Compound	Symmetry	System	Functional	Remark	Result	observed
Ge1 O3 Pt1	Cc	-	RPBE	-	hole mass (harmonic mean over directions) 1.857 m_e	-
N3 Nb1 Ti2(1 1 0)	I4/mmm	8.6 Å thin film	PET-OMAD-S (machine-learned potential)	-	surface energy 1.10 J/m2	-
C1 Hf1 N1 Nb1	R3m	neutral Nb_Hf center, 28-atom supercell, elemental reference states	MACE-MPA-0 (machine-learned potential)	-	formation energy 1.33 eV	-
millerite (nickel(II) sulfide)	-	-	r²SCAN	-	density of states within about 0.4 eV of the Fermi level 0.463 states/eV per atom	-
reidite (ZrSiO4)	I41/a	neutral Zr vacancy, 24-atom cell	HSE	-	calculated widest gap near the Fermi level 2.918 eV; net spin moment of the cell 2 μB; largest spin moment on one atom 0.856 μB	undoped ZrSiO4 (phase not stated): band gap = 6.5 eV (approximate)
Ge7 Se1 Te6	R3	neutral Ge_Te center (site 1 of 2), 28-atom supercell, elemental reference states	AM05	doubtful: it includes the strain energy of another functional's geometry	formation energy 1.52 eV	-
Ge1 Se2 Sn1	Pmn21	-	rVV10	-	bulk modulus 28 GPa	-
WMo2ReSe8	Pmm2	-	PBE+D3(BJ)	-	lattice constant a 3.256 Å; lattice constant b 12.77 Å; lattice constant c 5.679 Å	-
C1 N1 Ta2(11-20)	P3m1	6.5 Å thin film	GGA-PBEsol	-	work function 4.03 eV	-
GaN	-	sheet	GGA-PBEsol	-	electron affinity 3.06 eV	-
Cl1 P1 Zr1	P3m1	freestanding sheet, 3L	HSE06@PBE	-	calculated band gap 1.40 eV	-
gamma-Nb4N3	I4/mmm	-	GGA-PBE	-	density of states within about 0.4 eV of the Fermi level 0.410 states/eV per atom	-
Al2 As2 In1 P1	P3m1	neutral P_As center (next to 3 Al and 1 In), 54-atom supercell, elemental reference states	PET-OMat-S (machine-learned potential)	-	formation energy -0.14 eV	-
CaF2-type platinum dialuminide(1 1 0)	-	8.4 Å thin film	GGA-PBE	-	surface energy 1.30 J/m2	-
bcc indium(0 0 1)	-	5.6 Å thin film	r²SCAN	-	calculated band gap 0.00 eV	bulk In (I4/mmm): band gap = 0 eV (a metal, no gap)
GeSi3O8	Cmmm	-	GGA-PBEsol	-	calculated widest gap near the Fermi level 3.865 eV; calculated gap between filled and empty levels 3.865 eV	-